formula & space group & case & theory & remark & result & observed \\
\hline
ordered Cd$_{0.5}$Hg$_{0.5}$Te & I$\bar{4}$2d & - & HSE & - & calculated band gap 0.7 eV & - \\
Ag$_2$Rh$_5$ intermetallic & I4/mmm & +3% [001] uniaxial strain & GGA-PBEsol & - & mean atomic volume 15 Å³/atom & - \\
Ta$_3$CuAl$_2$ intermetallic & P2/m & - & GGA-PBEsol & without LO-TO splitting & ω$_{max}$(Γ) 360 cm-1 & - \\
WAu$_2$ intermetallic & Immm & - & PBEsol+SOC & doubtful & density of electronic states g(E) within roughly 0.2 eV on either side of the Fermi level 1.118 states/eV per atom & - \\
MgScIrSi & F-43m & - & HSE & - & calculated band gap 1.3 eV & - \\
GeC & R$\bar{3}$m & +1.5% isotropic strain within the (10$\bar{1}$0) plane & PET-OMat-S (machine-learned potential) & - & E$_{strain}$ 6.540 meV/atom; average in-plane stress (tensile positive) 5.348 GPa & - \\
Ba2SrWO6 & Fm-3m & - & r²SCAN+D3(BJ)-ATM & without LO-TO splitting & ω$_{max}$(Γ) 856 cm-1 & - \\
AgGaGeS$_4$ & I$\bar{4}$ & - & r²SCAN & - & calculated band gap 2.3 eV & AgGaGeS4 (Fdd2): band gap 2.83 eV \\
MnFeNi$_{10}$ intermetallic & C2/m & - & MEAM (force field) & - & lowest ω$_{opt}$(Γ) (< 0 if imaginary) 137.5 cm-1 & - \\
TiAgCu$_4$ intermetallic & F$\bar{4}$3m & shear strain of +4.5% between the [001] and [110] directions & EAM (force field) & without LO-TO splitting & ω$_{max}$(Γ) 360 cm-1 & - \\
lithium magnesium gallium oxide (LiMgGaO$_3$) & Imm2 & - & HSE & - & calculated band gap 5.3 eV & - \\
Be$_4$IrAl intermetallic & F$\bar{4}$3m & - & DFT-LDA & - & mean atomic volume 9 Å³/atom & - \\
LuCuOS & R$\bar{3}$m & - & MACE-MPA-0 (machine-learned potential) & - & stiffness matrix element C44 61.15 GPa; Poisson's ratio (Voigt–Reuss–Hill average) 0.278; polycrystalline longitudinal elastic wave velocity v$_l$ 4.958 km/s; aggregate shear-wave velocity V$_S$ 2.749 km/s; Debye temperature from elastic wave velocities 371.9 K & - \\
ordered Cs$_{0.5}$K$_{0.5}$GeF$_3$ & Pm & - & GGA-PBEsol & - & VRH shear modulus G 5.96 GPa; Hill-averaged Young's modulus 15.69 GPa; highest zone-center phonon frequency of the computed cell 540.4 cm-1; ΔE$_{mix}$ vs. P21/m KGeF$_3$ and P21/m CsGeF$_3$ 10.32 meV/atom; Poisson's ratio (Voigt–Reuss–Hill average) 0.317; polycrystalline longitudinal elastic wave velocity v$_l$ 2.500 km/s & - \\
ordered AgHgPSe$_{1.5}$S$_{2.5}$ & P1 & - & PET-OMAD-S+D3(BJ) (machine-learned potential) & - & mean atomic volume 21 Å³/atom & - \\
bromellite (BeO) & - & +2% isotropic strain within the (10$\bar{1}$0) plane & PET-MAD-S 1.6 (machine-learned potential) & - & E$_{strain}$ 8.557 meV/atom; average in-plane stress (tensile positive) 9.584 GPa & - \\
copper indium telluride (CuInTe$_2$) & Cm & - & HSE & - & density of electronic states g(E) within roughly 0.4 eV on either side of the Fermi level 0.055 states/eV per atom & - \\
La2AsBi & R-3m & - & HISS+SOC & - & calculated band gap 0.0 eV & - \\
Sc3Pd2Au & P4/mmm & - & MACE-MPA-0 (machine-learned potential) & - & enthalpy of formation -0.9 eV/atom & - \\
ZnAl2Se4 & P-42m & +0.75% uniaxial strain along [110] & GGA-PBEsol & - & mean atomic volume 23 Å³/atom & unstrained ZnAl2Se4 (I-4): volume 23.58 Å³/atom (diffraction) \\
NbSiC2 & R3m & - & r²SCAN & - & mean atomic volume 12 Å³/atom & - \\
beryllium magnesium tin arsenide (BeMgSn$_2$As$_4$) & I$\bar{4}$ & - & PET-OMat-S+D3(BJ) (machine-learned potential) & - & lowest ω$_{opt}$(Γ) (< 0 if imaginary) 61.77 cm-1; orientation-averaged phonon thermal conductivity at room temperature 11.84 W m⁻¹ K⁻¹; lattice thermal conductivity perpendicular to the c axis at room temperature 12.33 W m⁻¹ K⁻¹; lattice thermal conductivity κ$_L$ along c at room temperature 10.85 W m⁻¹ K⁻¹; average lattice thermal conductivity of the isotopically pure crystal at room temperature 12.14 W m⁻¹ K⁻¹ & - \\
InSbSe$_4$ & C2/m & - & HSE12s+SOC & - & calculated band gap 0.0 eV & - \\
lutetium scandium cobalt carbide (LuSc$_2$Co$_3$C$_6$) & C2 & - & HSE & - & enthalpy of formation -0.3 eV/atom & - \\
iron chromium sulfide (FeCr$_2$S$_4$) & C2/m & at p = 3 GPa & r²SCAN & - & mean atomic volume 13 Å³/atom & FeCr2S4 (Fd-3m) at ambient pressure: volume 17.85 Å³/atom (diffraction) \\
tantalum vanadium carbide (Ta$_4$V$_2$C$_3$) & P3m1 & constrained to the Ta$_4$Nb$_2$C$_3$ lattice & HSE & - & density of electronic states g(E) within roughly 0.2 eV on either side of the Fermi level 0.278 states/eV per atom & - \\
PtNi$_5$ intermetallic & P2/m & - & MACE-MPA-0 (machine-learned potential) & - & mean atomic volume 12 Å³/atom & - \\
Mn2CoSn & F-43m & -2% biaxial strain in the (111) plane & HSE & doubtful: the run may have ended in a false, metastable or unconverged electronic or spin state & magnetization M 2.3 μ_B/atom & unstrained Mn2CoSn (F-43m): saturation moment per atom 0.745 μB (polycrystal, 5 K, SQUID) \\
TiIr$_2$In intermetallic & I4/mmm & - & PET-OMAD-S (machine-learned potential) & - & enthalpy of formation -0.6 eV/atom & - \\
ordered TiNiGe$_{0.5}$Si$_{0.5}$ & R3m & - & r²SCAN & - & ρ 6.000 g/cc; mean NN distance 2.393 Å; length of lattice vector a 3.945 Å; c lattice constant 19.34 Å; avg. NN distance at the Ni site (8 neighbors) 2.416 Å & - \\
AuC2N3 & Cmcm & +1.2% biaxial strain in the (001) plane & DFT-LDA & - & calculated band gap 2.4 eV & - \\
Na$_2$HgSiS$_4$ & I$\bar{4}$2m & -1.5% [110] uniaxial strain & HSE & - & mean transverse strain ε$_{trans}$ 0.351 % & - \\